Simulation summary

Ag3PO4 in P-43n, +2.25% biaxial strain in the (001) plane | DFT (PBEsol) | strong optical absorption onset E_onset at 10 μm⁻¹ 3.347 eV | reflectivity at 589 nm 15.50 % | real part of the complex refractive index at 589 nm 2.277 | extinction coefficient at 589 nm 0.199 | real part of the complex refractive index at 193 nm 1.814 | extinction coefficient at 193 nm 0.931 [measured: unstrained Ag3PO4 (cubic H2_1, P-43n): refractive index = 1.975 (at 589 nm)]
HgSnSeTe in P63mc, at 1.5 GPa | r²SCAN+rVV10 | strong optical absorption onset E_onset at 10 μm⁻¹ 1.482 eV | reflectivity at 589 nm 37.38 % | real part of the complex refractive index at 589 nm 3.735 | extinction coefficient at 589 nm 1.199 | real part of the complex refractive index at 193 nm 1.334 | extinction coefficient at 193 nm 2.072
Bi2Se3 (bismuth selenide) in P-42_1c, #114 | sX-LDA | strong optical absorption onset E_onset at 10 μm⁻¹ 1.759 eV | reflectivity at 589 nm 47.52 % | real part of the complex refractive index at 589 nm 4.567 | extinction coefficient at 589 nm 1.954 | real part of the complex refractive index at 193 nm 0.881 | extinction coefficient at 193 nm 1.554
CrSi2 (chromium disilicide) in Fddd, #70, under +1.12% shear between [010] and [100] | DFT (r2SCAN) | strong optical absorption onset E_onset at 10 μm⁻¹ 0.979 eV | reflectivity at 589 nm 50.27 % | real part of the complex refractive index at 589 nm 4.361 | extinction coefficient at 589 nm 2.517 | real part of the complex refractive index at 193 nm 2.657 | extinction coefficient at 193 nm 3.946 [measured: CrSi2 (P6222): refractive index = 5.3 (film, optical constants measured by Bost and Mahan)]
Sb2O3 in C2/m | r²SCANh | strong optical absorption onset E_onset at 10 μm⁻¹ 3.176 eV | reflectivity at 589 nm 20.07 % | real part of the complex refractive index at 589 nm 2.623 | extinction coefficient at 589 nm 0.000 | real part of the complex refractive index at 193 nm 1.752 | extinction coefficient at 193 nm 1.802 [measured: Sb2O3 (phase not stated): refractive index = 2.087 (at 589 nm, 3-coordinate polymorph)]
SrTaNO2 in Pmc21, +1% uniaxial strain along [010] | TASK | strong optical absorption onset E_onset at 10 μm⁻¹ 3.653 eV | reflectivity at 589 nm 17.71 % | real part of the complex refractive index at 589 nm 2.453 | extinction coefficient at 589 nm 0.005 | real part of the complex refractive index at 193 nm 2.240 | extinction coefficient at 193 nm 1.031
LuCl3 in Pmmn | r²SCAN+D3(BJ) | strong optical absorption onset E_onset at 10 μm⁻¹ 4.874 eV | reflectivity at 589 nm 9.658 % | real part of the complex refractive index at 589 nm 1.902 | extinction coefficient at 589 nm 0.000 | real part of the complex refractive index at 193 nm 2.549 | extinction coefficient at 193 nm 0.670
C2H3AuClN in P2_1/m, #11 | rev-vdW-DF2 | strong optical absorption onset E_onset at 10 μm⁻¹ 3.623 eV | reflectivity at 589 nm 12.39 % | real part of the complex refractive index at 589 nm 2.087 | extinction coefficient at 589 nm 0.000 | real part of the complex refractive index at 193 nm 1.732 | extinction coefficient at 193 nm 0.549
SiSSe in P21/c, +1% uniaxial strain along [001] | rev-vdW-DF2 | strong optical absorption onset E_onset at 10 μm⁻¹ 3.184 eV | reflectivity at 589 nm 21.82 % | real part of the complex refractive index at 589 nm 2.753 | extinction coefficient at 589 nm 0.000 | real part of the complex refractive index at 193 nm 2.434 | extinction coefficient at 193 nm 1.811
Sr2TeI2 in P-3m1 | DFT-LDA | strong optical absorption onset E_onset at 10 μm⁻¹ 3.169 eV | reflectivity at 589 nm 17.27 % | real part of the complex refractive index at 589 nm 2.422 | extinction coefficient at 589 nm 0.000 | real part of the complex refractive index at 193 nm 1.712 | extinction coefficient at 193 nm 1.724
AgAlS2 (silver aluminum sulfide) in R3m, #160 | hybrid DFT (HSE06) | strong optical absorption onset E_onset at 10 μm⁻¹ 3.776 eV | reflectivity at 589 nm 19.75 % | real part of the complex refractive index at 589 nm 2.599 | extinction coefficient at 589 nm 0.000 | real part of the complex refractive index at 193 nm 2.681 | extinction coefficient at 193 nm 1.282 [measured: AgAlS2 (chalcopyrite, I-42d): refractive index = 2.3]
chalcopyrite silver indium selenide in I-42d, #122, +2.4% axial strain in the [001] direction | DFT (r2SCAN) | strong optical absorption onset E_onset at 10 μm⁻¹ 1.949 eV | reflectivity at 589 nm 27.55 % | real part of the complex refractive index at 589 nm 3.084 | extinction coefficient at 589 nm 0.589 | real part of the complex refractive index at 193 nm 2.077 | extinction coefficient at 193 nm 2.049 [measured: unstrained AgInSe2 (chalcopyrite, I-42d): refractive index = 2.62 (at 10600 nm)]
HfGeO4 in Cmmm, -2.4% biaxial strain in the (100) plane | hybrid DFT (HSE06) | strong optical absorption onset E_onset at 10 μm⁻¹ 6.698 eV | reflectivity at 589 nm 10.36 % | real part of the complex refractive index at 589 nm 1.949 | extinction coefficient at 589 nm 0.000 | real part of the complex refractive index at 193 nm 2.299 | extinction coefficient at 193 nm 0.115
cinnabar-type mercury selenide, under +2.4% shear between [11-20] and [1-100] | evGW@r²SCAN | strong optical absorption onset E_onset at 10 μm⁻¹ 2.882 eV | reflectivity at 589 nm 30.05 % | real part of the complex refractive index at 589 nm 3.421 | extinction coefficient at 589 nm 0.141 | real part of the complex refractive index at 193 nm 1.457 | extinction coefficient at 193 nm 2.137 [measured: unstrained HgSe (F-43m): refractive index = 3.46 (at 589 nm)]
SrPbMgH6 in P3m1, #156, under +3.6% shear between [0001] and [1-100] | DFT (r2SCAN) | strong optical absorption onset E_onset at 10 μm⁻¹ 3.215 eV | reflectivity at 589 nm 22.44 % | real part of the complex refractive index at 589 nm 2.800 | extinction coefficient at 589 nm 0.000 | real part of the complex refractive index at 193 nm 1.475 | extinction coefficient at 193 nm 1.547
tetragonal perovskite barium titanate | DFT (r2SCAN) | strong optical absorption onset E_onset at 10 μm⁻¹ 3.179 eV | reflectivity at 589 nm 18.98 % | real part of the complex refractive index at 589 nm 2.544 | extinction coefficient at 589 nm 0.000 | real part of the complex refractive index at 193 nm 1.893 | extinction coefficient at 193 nm 0.749 [measured: refractive index = 2.4 (perovskite)]
AgGaSeSO8 in C2/m, C2/m order with 0% unlike pairs | DFT (PBEsol) | strong optical absorption onset E_onset at 10 μm⁻¹ 4.045 eV | reflectivity at 589 nm 12.01 % | real part of the complex refractive index at 589 nm 2.055 | extinction coefficient at 589 nm 0.092 | real part of the complex refractive index at 193 nm 2.008 | extinction coefficient at 193 nm 0.475
Hg2GeS4 in I-42m | DFT (r2SCAN) | strong optical absorption onset E_onset at 10 μm⁻¹ 2.539 eV | reflectivity at 589 nm 24.80 % | real part of the complex refractive index at 589 nm 2.962 | extinction coefficient at 589 nm 0.242 | real part of the complex refractive index at 193 nm 2.252 | extinction coefficient at 193 nm 1.468
AgGaSO in P1, #1, ordered, space group P1, 60% unlike pairs | hybrid DFT (HSE06) (remark: doubtful: a label or description may not fit the structure that was computed) | strong optical absorption onset E_onset at 10 μm⁻¹ 3.687 eV | reflectivity at 589 nm 17.10 % | real part of the complex refractive index at 589 nm 2.410 | extinction coefficient at 589 nm 0.001 | real part of the complex refractive index at 193 nm 2.384 | extinction coefficient at 193 nm 1.135
Cd3HgS4 in R3m, #160 | DFT (r2SCAN) | strong optical absorption onset E_onset at 10 μm⁻¹ 2.622 eV | reflectivity at 589 nm 19.68 % | real part of the complex refractive index at 589 nm 2.560 | real part of the complex refractive index at 193 nm 2.291 | extinction coefficient at 193 nm 1.744
BiSbO4 (bismuth antimonate) in Cmmm, #65 | hybrid DFT (HSE06) | strong optical absorption onset E_onset at 10 μm⁻¹ 3.239 eV | reflectivity at 589 nm 16.75 % | real part of the complex refractive index at 589 nm 2.386 | extinction coefficient at 589 nm 0.000 | real part of the complex refractive index at 193 nm 2.252 | extinction coefficient at 193 nm 0.757
Ge2C3 in C2/m, #12 | MS0 | strong optical absorption onset E_onset at 10 μm⁻¹ 2.788 eV | reflectivity at 589 nm 29.75 % | real part of the complex refractive index at 589 nm 3.399 | extinction coefficient at 589 nm 0.046 | real part of the complex refractive index at 193 nm 3.018 | extinction coefficient at 193 nm 2.496
SrCa2TeN4 in Pmn2_1, #31 | mBJ | strong optical absorption onset E_onset at 10 μm⁻¹ 4.513 eV | reflectivity at 589 nm 12.13 % | real part of the complex refractive index at 589 nm 2.069 | extinction coefficient at 589 nm 0.000 | real part of the complex refractive index at 193 nm 2.548 | extinction coefficient at 193 nm 1.324
B4BiAsSb2 in Amm2, #38, ε_biax = +1.6% in the (001) plane | DFT (PBEsol) | strong optical absorption onset E_onset at 10 μm⁻¹ 2.417 eV | reflectivity at 589 nm 38.62 % | real part of the complex refractive index at 589 nm 4.280 | extinction coefficient at 589 nm 0.122 | real part of the complex refractive index at 193 nm 1.375 | extinction coefficient at 193 nm 3.170